Calculated properties

PBE run on rubidium hexafluorozirconate in P-3m1 finished: volume = 18.5 Å³ per atom [lab value: volume 17.60 Å³/atom (diffraction)]
vdW-DF-cx run on ScGe2InTe5 in P3m1 finished: volume = 29.1 Å³ per atom
vdW-DF run on CuSr₂O₄ in I4/mmm, ε_[001] = +3%, uniaxial finished: volume = 14.4 Å³ per atom
PBE run on Li3N in P6/mmm finished: volume = 11.1 Å³ per atom [lab value: volume 11.36 Å³/atom (diffraction)]
r2SCAN run on PbTaSe₂ in P-6m2, under 1 GPa finished: volume = 24.2 Å³ per atom [lab value: PbTaSe2 (P-6m2) at ambient pressure: volume 23.96 Å³/atom (diffraction)]
PBE run on Ir₆ZrCaSi₄ in P6/mmm, under 9 GPa finished: volume = 15.6 Å³ per atom
PBEsol run on iron platinum in Pm-3m finished: volume = 13.7 Å³ per atom [lab value: FePt (P4/mmm): volume 13.70 Å³/atom (diffraction)]
PBE run on ordered Rb₀.₅K₀.₅CaF₃ in Fm-3m, ε_[001] = +2%, uniaxial finished: volume = 18.4 Å³ per atom